Compound & Space group & System & Functional & Remark & Result & measured \\
\hline
PtCo3GeSi3 & R3 & - & PBE & - & density 8.998 g/cm³; mean distance to the nearest neighbour 2.382 Å; lattice constant a 6.463 Å; lattice constant c 8.094 Å; mean distance from the Pt site to its 13 nearest neighbours 2.661 Å & - \\
cubic double perovskite Sr$_{2}$ZnMoO$_{6}$ & - & +2.25% biaxial strain in the (110) plane, other dimensions held & PBE0@PBE & - & theoretical smallest direct gap 4.789 eV & - \\
HgZnSeTe & P3m1 & - & MACE-MPA-0 (machine-learned potential) & - & energy of formation -0.34 eV per atom & - \\
CaMg$_{2}$Al$_{2}$ & Cm & - & PET-OMat-S (machine-learned potential) & - & bulk modulus 38 GPa & - \\
CdZn$_{2}$Te$_{3}$ & C222$_{1}$ & +2.25% biaxial strain in the (100) plane & r2SCAN & - & mean electron mass 0.10 electron masses & - \\
Zr$_{3}$Ta$_{3}$Pb$_{4}$ & Amm2 & - & r2SCAN & doubtful: it includes the strain energy of another functional's geometry & energy of formation 0.24 eV per atom & - \\
BaTaNb$_{2}$O$_{6}$ & Cm & - & PBEsol & - & lattice constant a 7.477 Å; lattice constant b 12.08 Å; lattice constant c 3.069 Å; density 7.242 g/cm³; mean distance to the nearest neighbour 2.024 Å; β of the conventional cell 96.83 ° & - \\
Au$_{4}$Ni$_{2}$Pd$_{3}$Sb$_{3}$ & P3m1 & - & PBE & - & density of states within about 0.4 eV of the Fermi level 0.756 states/eV per atom; spin polarisation near the Fermi level -24.32 %; largest spin moment on one atom 0.697 μB & - \\
anti-Ruddlesden-Popper Sr4P2O & I4/mmm & - & SevenNet-l3i5 (machine-learned potential) & - & volume 26.8 Å³ per atom & - \\
ZrMoN2 & P-3m1 & - & r2SCAN & doubtful: it includes the strain energy of another functional's geometry & energy of formation -0.97 eV per atom & - \\
CuGaO$_{2}$ & R3m & +1.5% biaxial strain in the (0001) plane & PBEsol & - & volume 12.0 Å³ per atom & unstrained CuGaO2 (R-3m): volume 11.32 Å³/atom (diffraction) \\
Cr$_{6}$CoCu & P$\bar{6}$m2 & - & WC & - & theoretical band gap 0.00 eV & - \\
YAl$_{2}$N$_{3}$ & Immm & on the lattice of YSc2N3 & LDA & - & theoretical smallest direct gap 1.115 eV & - \\
PbTa$_{4}$C$_{4}$Sn & P3m1 & - & r2SCAN & - & energy of formation 0.08 eV per atom & - \\
Cs$_{2}$O & R$\bar{3}$m & - & PET-MAD-S 1.6 (machine-learned potential) & doubtful: it relaxed to a cell whose proportions differ from the given one's by over 8% & volume 40.3 Å³ per atom & volume 33.10 Å³/atom (diffraction) \\
HfZrAs$_{3}$Se & P4mm & +2% biaxial strain in the (110) plane & PET-OMat-S (machine-learned potential) & - & volume 20.1 Å³ per atom & - \\